Ce3Ni2B2N3 (I4/mmm): theory against experiment

Lattice constant a. Calculations give 3.563 Å with DFT (r2SCAN). In the lab it is 3.582 Å (diffraction) and 3.57 Å (295 K, X-ray powder diffraction).

Volume. Calculations give 12.51 Å³/atom with DFT (PBEsol), 12.92 Å³/atom with PET-OMat-S (machine-learned potential), 12.82 Å³/atom with r2SCAN+rVV10, 12.95 Å³/atom with DFT (r2SCAN) and 12.99 Å³/atom with DFT (PBE). In the lab it is 13.01 Å³/atom (diffraction).

Lattice constant c. Calculations give 20.2 Å with DFT (r2SCAN). Experiment gives 20.283 Å (diffraction).